Task: estimate the PET-OMat-S (machine-learned potential) result for Ga5P3As2 in R3m.
Answer: volume 22 Å³ per atom

Q: What does r2SCAN give for LaPt3B in P6/mmm (-0.8% equibiaxial strain in (0001))?
A: The length of lattice vector a is 5.408 Å, the c-axis lattice parameter is 6.915 Å, the mass per unit volume is 13.94 g/cc, the nearest-neighbor distance averaged over all atoms is 2.423 Å, the shortest bond length from Pt to its first coordination sphere is 2.228 Å and the first-shell Pt bond distance (max.) is 2.228 Å.

Task: estimate the PBE result for GaAlSb2 in P3m1 (-3% biaxial strain in the (11-20) plane) (remark: without LO-TO splitting).
Answer: ω_max(Γ) 325 cm-1

Q: What does PBEsol0 give for rock salt germanium telluride (remark: doubtful: the step to a band edge, which was taken from another method's bands, may not hold here)?
A: The calculated electronic band gap is 1.0 eV.
Experiment gives GeTe (R3m) an optical gap of 0.8 eV (crystalline, approximate absorption edge, probably Burstein-shifted above the true gap).

Task: estimate the PBEsol result for ordered Ga0.5Al0.5P0.5Sb0.5 in Pmm2.
Answer: compression modulus 66 GPa

Task: estimate the PBE result for InAlO3 in R3 (remark: doubtful: it includes the strain energy of another functional's geometry).
Answer: E_form -2.2 eV per atom

Task: estimate the r2SCAN result for Zr4Co7Ge6 in Im-3m (-0.5% uniaxial strain along [001]).
Answer: calculated electronic band gap 0.0 eV

Q: What does r2SCAN give for In3Pb2Se2 in R-3m?
A: The volume is 28 Å³ per atom.

Q: What does PBEsol give for MgZnSSe in P3m1 (-1.5% biaxial strain in the (0001) plane)?
A: The direction-averaged hole mass m_h (harmonic mean) is 0.499 m_e.

Task: estimate the PBEsol result for ordered AlP0.5As0.5 in Ima2.
Answer: conduction-band effective mass 0.30 m_e

Q: What does rev-vdW-DF2 give for ZrTaSnSe6 in P3m1 (+0.5% uniaxial strain along [11-20])?
A: The density of states N(E) averaged over approximately E_F ± 0.2 eV is 0.309 states/eV per atom, the strain energy E_s is 0.185 meV per atom and the uniaxial stress (+ tensile, − compressive) is 0.507 GPa.

Task: estimate the r2SCAN result for TaTiWMo in Pmmn (-1.5% [100] uniaxial strain).
Answer: volume 16 Å³ per atom

Q: What does MACE-MPA-0 (machine-learned potential) give for WSiGe in P3_212 ([0001] axis strained by +1.5%, remaining dimensions unchanged) (remark: without LO-TO splitting)?
A: The ω_max(Γ) is 309 cm-1.

Task: estimate the WC result for Na6CSe in Pmmm (lattice parameters set to Na6CS values).
Answer: density of states N(E) averaged over approximately E_F ± 0.2 eV 0.279 states/eV per atom

Task: estimate the PET-OMAD-S (machine-learned potential) result for beta-gallium(III) oxide in C2/m.
Answer: volume 11 Å³ per atom
As measured, it has a volume of 10.44 Å³/atom (273 K, diffraction).

Task: estimate the PBEsol result for Nb5P6 in P6_3/mcm.
Answer: calculated electronic band gap 0.0 eV

Task: estimate the MACE-MPA-0 (machine-learned potential) result for KLaCo2O6 in P4/mmm.
Answer: compression modulus 134 GPa

Task: estimate the MS2 result for TaHf2C3 in P-3m1.
Answer: density of states N(E) averaged over approximately E_F ± 0.2 eV 0.219 states/eV per atom

Task: estimate the PBE result for CaPbO2 in Pmma (remark: doubtful: it includes the strain energy of another functional's geometry).
Answer: E_form -1.9 eV per atom

Q: What does PBEsol give for PdPtNi6 in P4/mmm?
A: The magnetic moment is 0.6 μ_B/atom.

Task: estimate the PBE+D3(BJ) result for ordered WS0.5Se1.5 in P3m1 (-1.5% [1-100] uniaxial strain).
Answer: average lateral strain 0.254 %

Task: estimate the LDA result for sinoite (disilicon dinitride oxide) (-2% [100] uniaxial strain).
Answer: strain energy E_s 4.153 meV per atom and uniaxial stress (+ tensile, − compressive) -5.376 GPa

Task: estimate the PBEsol result for SnGeO4 in P-421m.
Answer: lowest Γ-point phonon frequency excluding acoustic modes (imaginary reported as negative) 117.7 cm-1

Task: estimate the PBEsol result for ordered RbCl0.5Br0.5 in P4/mmm (+1.5% equibiaxial strain in (001)).
Answer: ⟨ε_∞⟩ 2.717, zero-frequency electronic refractive index (directional average) 1.648 and linear birefringence (e-ray index minus o-ray index) -0.006

Task: estimate the revPBE result for CdTiN2 in R-3m (+1.6% equibiaxial strain in (0001)).
Answer: calculated electronic band gap 0.9 eV

Q: What does r2SCAN give for gold in Im-3m?
A: The density of states N(E) averaged over approximately E_F ± 0.2 eV is 0.273 states/eV per atom, the mean carrier speed at the Fermi energy is 14.64 10⁵ m/s, the elastic stiffness constant C11 is 143.6 GPa, the elastic stiffness constant C12 is 153.2 GPa and the elastic stiffness constant C44 is 54.46 GPa.

Q: What does LDA give for CdCl2-type nickel(II) chloride in R-3m (+1% equibiaxial strain in (0001))?
A: The volume is 18 Å³ per atom.
As measured, unstrained NiCl2 (R-3m) has a volume of 20.31 Å³/atom (diffraction).

Task: estimate the LDA result for a 2D slab of ordered Al0.5In0.25Ga0.25Te0.25Se0.75 (isotropic in-plane strain of +1%).
Answer: nearest-neighbor distance averaged over all atoms 2.480 Å, geometric thickness (center to center of the outermost atoms) 5.071 Å, shortest bond length from Ga to its first coordination sphere 2.489 Å and first-shell Ga bond distance (max.) 2.644 Å

Q: What does PET-MAD-S 1.6 (machine-learned potential) give for fcc aluminum?
A: The compression modulus is 83 GPa.
Experiment gives it a bulk modulus of 70 GPa (approximate).

Task: estimate the PBEsol result for VW in I4_1/amd ((001) plane strained biaxially by -4.5%, remaining dimensions unchanged).
Answer: calculated electronic band gap 0.0 eV

Task: estimate the optB88-vdW result for TiW3 in Ama2.
Answer: E_form 0.1 eV per atom

Task: estimate the PBE+D3(BJ) result for ordered SnSe1.25S0.75 in Cm (+1% [100] uniaxial strain).
Answer: calculated lowest direct bandgap 0.392 eV